Simulation summary

Co6 Ir1 in R-3 by PET-OMat-S (machine-learned potential) => bulk modulus B_0 161 GPa
half-Heusler ScPtSb by PBEsol => bulk modulus B_0 125 GPa
O4 Ti1 V1 in P-421m by MACE-MPA-0 (machine-learned potential) => bulk modulus B_0 196 GPa
Hf1 Si8 Ti2 Zr1 in Cm by MACE-MPA-0 (machine-learned potential) => bulk modulus B_0 145 GPa
Br1 Cl3 Cs3 I2 Rb3 in Cmm2 by PBEsol => bulk modulus B_0 16 GPa
Al3 C5 Ta3 in Cm by MACE-MPA-0 (machine-learned potential) => bulk modulus B_0 199 GPa
zirconium germanate (ZrGeO4) in Cmmm by r2SCAN => bulk modulus B_0 230 GPa [experiment: ZrGeO4 (I41/a): bulk modulus 238 GPa (high-pressure angle-dispersive powder X-ray diffraction)]
CdHg4Te5 in R3m by Stillinger-Weber (force field) => bulk modulus B_0 42 GPa
Ba5 O2 Pb1 Sn1 Sr1 in P4/mmm by SevenNet-0+D3(BJ) (machine-learned potential) => bulk modulus B_0 43 GPa
N2 Sc1 Y1 in P3m1 by SevenNet-0 (machine-learned potential) => bulk modulus B_0 181 GPa
body-centered cubic strontium by PET-OMAD-S (machine-learned potential) => bulk modulus B_0 12 GPa [experiment: Sr (Fm-3m): bulk modulus 12 GPa]
Br2 Cd1 Cl4 Cs2 Pb1 in P4/mmm by PET-OMat-S (machine-learned potential) => bulk modulus B_0 24 GPa
Sn3Si5 in Pm by SevenNet-0 (machine-learned potential) => bulk modulus B_0 56 GPa
GaAlAsSb in P3m1 by PBE => bulk modulus B_0 53 GPa
BaSrHf2O6 in Cmmm by PBE => bulk modulus B_0 154 GPa
Cu1 Ni2 Sn1 in Ama2 by PET-OMat-S (machine-learned potential) => bulk modulus B_0 148 GPa
Mg1 O8 Rh4 Zn1 in F-43m by PBE => bulk modulus B_0 172 GPa
diindium pentatelluride (In2Te5) in I4/m by vdW-DF-C09 => bulk modulus B_0 26 GPa
diamond cubic silicon in Fd-3m by MEAM (force field) => bulk modulus B_0 99 GPa [experiment: bulk modulus 98.8 GPa (diamond)]
Cr1 Mo1 N4 W2 in Cm by SevenNet-l3i5 (machine-learned potential) => bulk modulus B_0 321 GPa
Al1 Ga1 In1 O6 Sc1 in R3 by LDA => bulk modulus B_0 214 GPa
Br3 Cs1 I3 Mg2 Rb1 in P-6m2 by BLYP+D3 => bulk modulus B_0 20 GPa
YNbO4 in P2/c by PBEsol => bulk modulus B_0 161 GPa
thorium (Th) in Fm-3m by r2SCAN => bulk modulus B_0 55 GPa [experiment: bulk modulus 57.8 GPa (ultrasound velocity)]